First-principles data

K4I3Cl in Im-3m by r2SCAN → B0 16 GPa
omega-phase titanium(11-20) surface, film 9.0 angstroms in thickness by PBEsol → N(E) within ~0.2 eV of EF 1.505 states/eV per atom
Cs2AlGaS4 in C2 by SevenNet-l3i5 (machine-learned potential) → heat of formation -1.2 eV atom⁻¹
ordered Mg0.5Zn0.5O(11-20) surface in P3m1, film 8.2 angstroms in thickness by PBEsol → specific surface energy 1.2 J/m²
ZrGeSb(100) surface in P4/nmm, film 7.6 angstroms in thickness by PBE → work function Φ 4.0 eV
fluorite-type AuIn2, palladium at the gold position, sublattice concentration 1/8 by MACE-MPA-0 (machine-learned potential) → ΔE_sub -0.5 eV
ZrSiC2 in R3m, arsenic at the carbon position (next to 1 Si), at a (0001) biaxial strain of +3.6% (ordered structure's axes), site fraction 1/14 by SevenNet-l3i5 (machine-learned potential) → ΔE_sub 0.5 eV
monostrontium ruthenate (SrRuO3) in Pnma by PBE → volume per atom 13 Å³/atom [expt.: volume = 12.08 Å³/atom (diffraction)]
MoPt2Si3 in Pmc2_1, arsenic at the silicon position (next to 1 Mo, 5 Pt and 2 Si), sublattice concentration 1/12 by PBEsol → a 3.503 Å, lattice parameter b 9.167 Å, unit cell dimension c 5.489 Å, mean dopant-site bond length (CN = 8) 2.633 Å, ΔV/V (per-atom volumes) 1.019 %
ordered Mg0.5Cd0.5Cl2 in P2/c by MACE-MPA-0+D3(BJ) (machine-learned potential) → volume per atom 23 Å³/atom
gamma-gallium monoselenide in R3m, isolated sheet, 3L by rev-vdW-DF2 (remark: doubtful) → EA 4.3 eV [expt.: GaSe (phase not stated): electron affinity = 3.35 eV]
ScGa2AlO6 in R3, nitrogen at the oxygen position (site 2 of 2), doped with 8.33% nitrogen by PBEsol → a 5.057 Å, unit cell dimension c 13.48 Å, mean dopant-site bond length (CN = 4) 2.030 Å, ΔV/V (per-atom volumes) 1.216 %
Bi3Sb3Se4Te5, isolated sheet by PBE (remark: doubtful) → EA 4.4 eV
titanium monosilicide (TiSi) in Cmmm, (010) slab, film 6.3 angstroms in thickness by revPBE → work function Φ 3.4 eV
NbS2I2, tellurium at the iodine position in a sheet, doped with 8.33% tellurium by LDA → total magnetic moment per cell 0.998 Bohr magnetons, highest spin magnetic moment among all atomic sites 0.253 Bohr magnetons
GeHf5N8 in Pm by PBE → heat of formation -1.2 eV atom⁻¹
InGaNSb in P3m1, (11-20) surface, 3.9 Å film by PBEsol → calculated electronic band gap 1.4 eV
delafossite EuCuO2(11-20) surface, film 3.7 angstroms in thickness by PBE → specific surface energy 0.6 J/m²
dipotassium hexafluorotitanate (K2TiF6) in P-3m1, (10-10) slab, film 19.8 angstroms in thickness by PBE → EA 2.4 eV
B1 lithium chloride by PBEsol → volume per atom 16 Å³/atom [expt.: volume = 17.00 Å³/atom (diffraction)]
ScIn2AlN4 in Cm by PET-OMAD-S+D3(BJ) (machine-learned potential) → B0 154 GPa
GaBP2(11-20) surface in P3m1, film 7.0 angstroms in thickness by PBE → ionization potential 5.2 eV
ordered BiBr1.5Cl1.5, isolated sheet by r2SCAN (remark: doubtful) → ionization potential 7.8 eV
Ti2NbCN2 in P3m1, neutral carbon-site vacancy, 24-atom cell, μi = μi(pure element) by LAK (remark: doubtful: it includes the strain energy of another functional's geometry) → E_f 0.9 eV